Computed values

Crystal & Symmetry & Case & Theory & Remark & Result & experiment \\
\hline
orthorhombic Ti3Sn & - & (001) surface plane, 4.7 Å film & DFT (PBEsol) & - & mean density of states in a window of roughly ±0.2 eV centred on EF 1.926 states/eV per atom & - \\
Zr2InC MAX phase & - & (10-10) surface plane, 8.7 Å film & DFT (PBEsol) & - & work function Φ 3.64 eV & - \\
TiCr2Si6 & C222 & (001) surface plane, 19.0 Å film & DFT (PBE) & doubtful & work function Φ 4.44 eV & - \\
nickel phosphorus trisulfide & C2/m & atomically thin sheet, 2 layers & DFT (LDA) & not the ground state & magnetic moment 0.00 μ_B/atom & - \\
fcc copper & - & (111) surface plane, 8.2 Å film & DFT (PBE) & - & work function Φ 4.77 eV & work function = 4.94 eV (single crystal, (111) face, clean surface) \\
W2SSeTe2 & P3m1 & antimony substitutional on tellurium (Sb_Te) (site 1 of 2), 1 in 8 & rev-vdW-DF2 & - & energy of substitution 0.95 eV & - \\
Ge3Si2C & Imm2 & - & PET-MAD-S 1.6 (machine-learned potential) & - & volume per atom 17.6 Å^3/atom & - \\
β-indium monoselenide & P63/mmc & - & HSE06@PBE & - & calculated direct band gap 0.980 eV & band gap = 1.34 eV (single crystal, 17 K, optical absorption edge) \\
YPb2VO6 & Amm2 & (010) surface plane, 12.4 Å film & vdW-DF & - & conduction band minimum below the vacuum level 4.01 eV & - \\
WP2 & Cmc21 & - & DFT (PBE) & - & heat of formation -0.40 eV atom⁻¹ & - \\
TiW & Cmmm & (010) surface plane, 11.4 Å film & PBE+rVV10L & doubtful: it includes the strain energy of another functional's geometry & specific surface energy 2.72 J/m^2 & - \\
AlIn5PAs5 & Pm & - & DFT (r2SCAN) & - & heat of formation -0.42 eV atom⁻¹ & - \\
FeSi-type RuSi & P213 & (001) surface, 9.5 Å film & PBE+D2 & doubtful: it includes the strain energy of another functional's geometry & specific surface energy 2.75 J/m^2 & - \\
VWSi4 & Cmmm & (010) surface plane, 3.9 Å film & r2SCAN+rVV10 & - & work function Φ 4.46 eV & - \\
WGe2 & I4/mmm & neutral W-on-Ge antisite, 27-atom cell, W-rich & DFT (PBEsol) & - & formation enthalpy 2.39 eV & - \\
InGa5As2Sb4 & P1 & neutral Sb interstitial, 24-atom cell, from the pure elements & DFT (PBEsol) & doubtful: it includes the strain energy of another functional's geometry & formation enthalpy 2.04 eV & - \\